DFT results

Calculations on tetragonal Pd16Ta3Ti9 (space group P4/mmm) with r2SCAN meta-GGA yield a ΔE_f of -0.55 eV per atom. With r2SCAN+rVV10, we obtain for cubic Bi3Ra4 (space group I-43d) a ΔE_f of -1.03 eV per atom. With r2SCAN meta-GGA, we obtain for tetragonal Ba2O4Ti (space group I4/mmm) a ΔE_f of -3.27 eV per atom. In experiments on Ba2O4Ti (P21/c), the formation enthalpy is -2243 kJ/mol. Calculations on orthorhombic MoO4Ta (space group Cmmm) with r2SCAN meta-GGA yield a ΔE_f of -2.52 eV per atom. With GGA-PBEsol, we obtain for Hf3NiPt2InSnSb (space group Imm2) a ΔE_f of -0.79 eV per atom. Calculations on tetragonal Nd2O4TeTh (space group P4/mmm) with HSE06 hybrid DFT yield a ΔE_f of -3.41 eV per atom. Calculations on monoclinic Ca3Li4N6Si2 (space group C2/m) with r2SCAN+rVV10 yield a ΔE_f of -1.21 eV per atom. With r2SCAN meta-GGA, we obtain for tetragonal FeGa2Mn (space group P4/mmm) a ΔE_f of -0.18 eV per atom.